According to r²SCAN, AlW (Cmme, #67) has a lattice constant a of 3.211 Å, a lattice constant b of 4.419 Å, a lattice constant c of 8.819 Å, a density of 11.19 g/cm³ and a mean distance to the nearest neighbour of 2.673 Å.
According to GGA-PBEsol, IrCuAl (Pmmm) has an energy of formation of 0.22 eV/atom.
At the GGA-PBEsol level, cubic perovskite BaMoO3 (Pm-3m) shows a density of states within about 0.4 eV of the Fermi level of 0.384 states/eV per atom.
At the PET-OMAD-S (machine-learned potential) level, CSi3 (P-4m2) shows a lowest optical phonon at the zone centre (negative if imaginary) of 211.8 cm⁻¹.
At the GGA-PBE level, Gd2MgGe2 (P4/mbm, #127) ([001] axis strained uniaxially by -0.75%) shows a density of states within about 0.2 eV of the Fermi level of 0.332 states/eV per atom, a spin polarisation near the Fermi level of -3.17 %, a largest spin moment on one atom of 6.812 μB, an energy relative to the unstrained cell of 0.407 meV/atom and a uniaxial stress, positive in tension of -0.734 GPa.
According to GGA-PBE, Zn2MgTe3 (Imm2, #44) (remark: doubtful: it includes the strain energy of another functional's geometry) has an energy of formation of -0.59 eV/atom.
At the GGA-PBEsol level, Au10CdSn (C2) (-1.5% biaxial strain in the (001) plane) shows a density of states within about 0.4 eV of the Fermi level of 0.319 states/eV per atom, an energy relative to the unstrained cell of 3.315 meV/atom and a mean in-plane stress, positive in tension of -1.702 GPa.
At the PET-OMAD-S (machine-learned potential) level, bcc sodium shows a volume of 36.2 Å³/atom. As measured, Na (Im-3m) has a volume of 37.71 Å³/atom (5 K, diffraction).
According to GGA-PBE, In5Bi (R-3m) has an energy of formation of 0.06 eV/atom.
According to WC, ferroelectric lithium niobate (R3c, #161) has a shear modulus (Hill average) of 66.39 GPa, a Young's modulus (Hill average) of 167.0 GPa, an elastic constant C11 of 201.6 GPa, an elastic constant C12 of 58.60 GPa, an elastic constant C13 of 72.08 GPa and an elastic constant C33 of 230.3 GPa. Measurements on LiNbO3 (R3c) find a shear modulus of 68 GPa, a Young's modulus of 170 GPa, a C11 of 203 GPa (single crystal), a C12 of 53 GPa (single crystal, constant field), a C13 of 75 GPa (single crystal) and a C33 of 245 GPa (single crystal, constant field).
According to GGA-PBEsol, titanium disulfide (TiS2) (P-3m1, #164) has a mean Fermi velocity of 3.516 10⁵ m/s.
According to r²SCAN, HfSiC2 (P3m1) (-1.5% biaxial strain in the (11-20) plane) (remark: doubtful) has a static permittivity of 16.3.